Computed values

EAM (force field) predicts that alpha-titanium has a K0 of 105 GPa. Experimentally, it has a bulk modulus of 105.1 GPa (isothermal).

PBEsol gives body-centered cubic tantalum metal an a-axis lattice constant of 3.283 Å, a density of 16.98 g/cm³, an average nearest-neighbor distance ⟨dNN⟩ of 2.843 Å, a shortest Ta nearest-neighbour distance of 2.843 Å and a distance from tantalum to the furthest atom in its first coordination sphere of 2.843 Å. In the lab, it shows a = 3.296 Å (bcc) and a density of 16600 kg/m³ (at STP).

MACE-MPA-0 (machine-learned potential) gives HfLu (P-6m2) a min. optical phonon freq. at Γ (imag. as negative) of 61.90 cm-1.

HSE06@PBE predicts that YAlO3 (Pnma) (remark: doubtful: the k-points may have missed a band edge, or a crossing of bands) has a calculated band gap Eg of 7.70 eV.

r2SCAN predicts that cubic Ti₄C₃N (Pm3̄m, No. 221) has a K0 of 274 GPa.

r2SCAN predicts that rhombohedral Ag₆CuVF₁₂ (R3̄, No. 148) has a maximum atom-resolved spin moment of 1.600 μ_B.

GFN1-xTB (tight binding) predicts that MnP-type nickel monosilicide (Pnma, No. 62) (-1% (001) biaxial strain) (remark: doubtful: it relaxed to a cell whose proportions differ from the given one's by over 8%) has a mean atomic volume of 13.8 Å³/atom. As measured, unstrained NiSi (Pnma) has a volume of 12.10 Å³/atom (diffraction).

PBEsol+SOC predicts that a two-dimensional structure of PtPdSe₂S₂ (uniaxial ε = +1.5% along the shortest lattice translation) (remark: doubtful) has an ionization potential of 5.70 eV.

PBEsol predicts that fluorite-type barium chloride has a density of 3.670 g/cm³, an average nearest-neighbor distance ⟨dNN⟩ of 3.128 Å, an a-axis lattice constant of 7.223 Å and a mean distance d_avg of the 8 nearest atoms from the Ba site of 3.128 Å. Experiment gives it a = 7.34 Å (fluorite). Experiment gives BaCl2 (Pnma) a density of 3.86 g/cm³ (anhydrous).

PBE gives tetragonal HfO₂ (hafnia) (P4₂/nmc, No. 137) (remark: doubtful: it includes the strain energy of another functional's geometry) an E_f of -3.48 eV atom⁻¹. Experimentally, HfO2 (phase not stated) has a formation enthalpy of -271.5 kcal/mol, or -3.924 eV/atom (298 K).

PBEsol gives γ-lithium metaborate (-1.5% [001] uniaxial strain) an a-axis lattice constant of 4.214 Å, a c-axis length of 6.433 Å, a density of 2.892 g/cm³, an average nearest-neighbor distance ⟨dNN⟩ of 1.602 Å, a shortest O nearest-neighbour distance of 1.484 Å and a distance from oxygen to the furthest atom in its first coordination sphere of 1.484 Å. Measurements on unstrained LiBO2 (phase not stated) find a density of 2.18 g/cm³ (298 K, monoclinic). Measurements on unstrained LiBO2 (γ, I-42d) find a = 4.196, c = 6.511 Å (X-ray diffraction).

optB86b-vdW predicts that rhombohedral ordered CdS₀.₆Se₀.₄ (R3m, No. 160) has a calculated minimum direct band gap of 0.599 eV.

PBE predicts that monoclinic Sc₃Zn₂InO₈ (Cm, No. 8) (+1.5% biaxial strain parallel to (010), zero out-of-plane strain) has an orientationally averaged effective hole mass (harmonic average) of 1.003 m₀, a strain energy of 4.994 meV atom⁻¹ and a ⟨σ∥⟩ (tension positive) of 4.379 GPa.

Stillinger-Weber (force field) gives Cd2SeTe (P3m1) (-1.5% biaxial strain in the (11-20) plane, other dimensions held) a min. optical phonon freq. at Γ (imag. as negative) of 62.99 cm-1.

PET-OMat-S (machine-learned potential) predicts that hexagonal MnFe₃ (P6̄m2, No. 187) has a mean atomic volume of 10.2 Å³/atom.

PBE gives orthorhombic ordered AgCl₀.₅Br₀.₅ (Imma, No. 74) a density of 5.848 g/cm³, an average nearest-neighbor distance ⟨dNN⟩ of 2.846 Å, an a-axis lattice constant of 8.103 Å, a lattice constant b of 11.47 Å and a c-axis length of 8.090 Å.

LDA predicts that tetragonal Sn₂SrCaHf₄O₁₂ (I4/mmm, No. 139) has a mean atomic volume of 13.5 Å³/atom.

HSE06@PBE predicts that In4Ga2P5As (Pm) (-2% biaxial strain in the (100) plane) has a calculated band gap Eg of 1.04 eV.

PBE predicts that tetragonal BaCdBiF (P4/nmm, No. 129) (uniaxial [001] strain of +2%, laterally clamped) has an average nearest-neighbor distance ⟨dNN⟩ of 2.888 Å, a shortest Cd nearest-neighbour distance of 3.044 Å and a distance from cadmium to the furthest atom in its first coordination sphere of 3.330 Å.

r2SCAN gives trigonal ordered Sn₀.₂₅Si₀.₂₅Ge₀.₅ (P3m1, No. 156) (+3% (0001) biaxial strain) a mean atomic volume of 26.3 Å³/atom.

GFN1-xTB (tight binding) gives CuAu-ordered InGaP2 (P-4m2) a K0 of 72 GPa.

HSE06@PBE gives SiSn (R-3m) a calculated minimum direct band gap of 0.964 eV.

WC predicts that rhombohedral ordered Si₀.₅Ge₀.₅ (R3̄m, No. 166) has a mean atomic volume of 21.7 Å³/atom.

MACE-MPA-0 (machine-learned potential) predicts that trigonal Co₅Pd (P3̄m1, No. 164) (-2.4% [11̄00] uniaxial strain) has a mean atomic volume of 11.7 Å³/atom.